Within PET-OMAD-S (machine-learned potential), orthorhombic NbO4W in Cmmm is found to have a K_0 of 263 GPa.
trigonal BiCl12Cs4Ta in P-3m1 was studied in PW91, where its reciprocal of the direction-averaged inverse hole effective mass equals 2.836 m₀.
Within DFT (PBEsol), monoclinic KNaO3Ti in C2/c (+3% uniaxial strain along [010]) is found to have a calculated E_g (direct) of 3.667 eV.
Within MACE-MPA-0 (machine-learned potential), monoclinic GeN4Sn2 in P2_1/m is found to have a K_0 of 139 GPa.
Within DFT (PBE), Ta2AsP in Imm2 (+0.5% biaxial strain in the (001) plane) is found to have a distance from P to its farthest first-shell neighbor of 2.575 Å and a lattice strain Δd/d_0 of the (001) planes of -0.474 %.
Within DFT (PBE), tetragonal HfO6SnSr2 in P4/mmm (at 6 GPa) is found to have a calculated bandgap of 4.09 eV.
Within DFT (PBEsol), cubic In in Fm-3m is found to have a V/N of 25.7 Å3/atom. Experiment gives In (I4/mmm) a volume of 26.02 Å³/atom (diffraction).
cubic AgIn in Fd-3m was studied in r2SCAN meta-GGA, where its V/N equals 21.0 Å3/atom.
monoclinic ZrO2 in P21/c (+2% biaxial strain in the (001) plane) was studied in DFT (PBEsol) (remark: doubtful), where its CBM effective mass equals 1.49 m₀.
Within DFT (PBEsol), tetragonal Ag3BrCl2IRb in P4/mmm (remark: doubtful) is found to have a reciprocal of the direction-averaged inverse hole effective mass of 0.436 m₀.
orthorhombic AlCoCuW in Pmm2 was studied in MACE-MPA-0 (machine-learned potential) (remark: doubtful: it relaxed to a cell whose proportions differ from the given one's by over 8%), where its K_0 equals 219 GPa.
monoclinic O10Ta3V in Pm (+3% biaxial strain in the (001) plane, other dimensions held) was studied in PBE+U, where its calculated E_g (direct) equals 1.849 eV.
Within DFT (PBE), rhombohedral HfMgP2 in R-3m is found to have a calculated bandgap of 0.00 eV.
Within r2SCAN meta-GGA, tetragonal BaHfS2Sb2 in P4mm is found to have a heat of formation of -1.14 eV per atom.
rhombohedral As3In5PSb in R3m was studied in DFT (PBEsol), where its V/N equals 28.9 Å3/atom.
rhombohedral Al2O6ScY in R3 was studied in DFT-LDA (remark: doubtful), where its reciprocal of the direction-averaged inverse hole effective mass equals 1.796 m₀.